Calculated properties

Formula	Space group	Case	experimental value	Method	Remark	Result
MgZn$_{3}$O$_{4}$	Cm	uniaxial [001] strain of -1%	MgZn3O4 (alloy, P63mc): band gap 3.83 eV (film, optical absorption)	HSE06@PBE	-	computed band gap 3.11 eV
Ba$_{2}$ZrTiO$_{6}$	P4/mmm	-	Ba2ZrTiO6 (alloy, Pm-3m): band gap 3.3 eV (diffuse reflectance)	DFT-PBE	-	computed band gap 1.80 eV
Li$_{4}$PCl	R$\bar{3}$m	-1% equibiaxial strain in (0001)	-	MACE-MPA-0 (machine-learned potential)	-	volume 18.9 Å³/atom
Mg$_{4}$CdO$_{5}$	Immm	-	-	DFT-PBEsol	without LO-TO splitting	highest zone-center phonon 607 cm-1
In$_{4}$Al$_{2}$Sb$_{3}$As$_{3}$	Pmm2	-	-	DFT-PBE	-	computed band gap 0.00 eV
Sr$_{2}$TaSnO$_{6}$	P4/mmm	at 2.5 GPa	-	DFT-PBE	-	density of states within about 0.2 eV of the Fermi level 0.199 states/eV per atom
Sn$_{2}$OS	P$\bar{4}$m2	-	-	HSE06@PBE	-	computed smallest direct gap 1.006 eV
3R-molybdenum disulphide	R3m	biaxially strained by +1.5% in the (0001) plane, cell otherwise fixed	unstrained MoS2 (P63/mmc): highest zone-centre phonon 470 cm⁻¹ (300 K, infrared reflectivity)	PBE+D3(BJ)	without LO-TO splitting	highest zone-center phonon 456 cm-1
Li$_{2}$Ti$_{7}$Cr$_{2}$O$_{19}$	C2/m	-	-	DFT-r2SCAN	-	magnetic moment 0.00 μB/atom
anti-CdCl2-type Cs2O	R-3m	-	volume 33.10 Å³/atom (diffraction)	MACE-MPA-0 (machine-learned potential)	-	volume 38.3 Å³/atom
K$_{2}$SbNbO$_{6}$	P4/mmm	-	-	PBE0@PBE	-	computed smallest direct gap 3.628 eV
CrTiHfN3	P3m1	-	-	DFT (LDA)	-	magnetic moment 0.33 μB/atom